Simulation summary

Ba2NiGe [#160], neutral germanium vacancy, 28-atom cell, from the pure elements | optPBE-vdW (remark: doubtful: it includes the strain energy of another functional's geometry) | formation energy: 2.05 eV
TaCu2Zn3 [#123], neutral zinc-on-tantalum antisite defect, 24-atom cell, from the pure elements | DFT (r2SCAN) | formation energy: 0.64 eV
AgPd4Sn [#216] | DFT (PBEsol) | density of states within about 0.4 eV of the Fermi level: 0.617 states/eV per atom
Ti4GaSn [P-6m2], (11-20) surface, 6.9 Å film | rev-vdW-DF2 | work function: 4.50 eV
CaPt3P [#12], neutral platinum vacancy (9-fold site), 30-atom cell, from the pure elements | hybrid DFT (HSE06) (remark: doubtful: it includes the strain energy of another functional's geometry) | formation energy: 0.97 eV
Zr2Ti2VN5 [#107], neutral nitrogen vacancy (next to 2 Ti and 4 Zr), 50-atom cell, from the pure elements | SG4 (remark: doubtful: it includes the strain energy of another functional's geometry) | formation energy: 2.79 eV
CsCl-type RhAl, lithium dopant on an aluminum site, 1 in 16 | TM | density of states within about 0.4 eV of the Fermi level: 0.191 states/eV per atom
Fe5Ir [#123], (101) surface plane, 10.7 Å film | hybrid DFT (HSE06) | work function: 3.95 eV
Fe4GaGe3 [#146], silicon dopant on a germanium site, 1 in 12 | DFT (PBEsol) | density of states within about 0.4 eV of the Fermi level: 0.851 states/eV per atom | spin polarisation near the Fermi level: -52.03 % | net spin moment of the cell: 20.26 μB | largest spin moment on one atom: 1.440 μB
WSSe [#6], sheet, 1 layer | HISS | calculated band gap: 2.21 eV [expt.: WSSe (P3m1): optical gap 1.89 eV (film, 1 layer, 4 K, reflectance contrast and photoluminescence)]
PtNi2Ge4 [#166], (0001) surface plane, 16.9 Å film | DFT (LDA) | work function: 4.34 eV
WRu2Si, (110) film, about 8 Å thick (on the ordered crystal's own axes), with Ni for the outermost Ru | rev-vdW-DF2 | calculated band gap: 0.00 eV
Ga8Te3Se4S [P1], P substituting for Se (site 3 of 4), 1 in 8 | M06-SX | calculated widest gap near the Fermi level: 0.875 eV | calculated gap between filled and empty levels: 0.000 eV
LiNbO2 [#194], calcium dopant on a niobium site, 1 in 8 | AM05 (remark: doubtful: it includes the strain energy of another functional's geometry) | substitution energy: 1.95 eV
Hf3Zr2Ge3 [P63/mcm], Ga substituting for Ge, 1 in 12 | hybrid DFT (HSE06) | substitution energy: 0.57 eV
Ti2AlN [P63/mmc], P substituting for N, 1 in 8 | hybrid DFT (HSE06) | substitution energy: 3.40 eV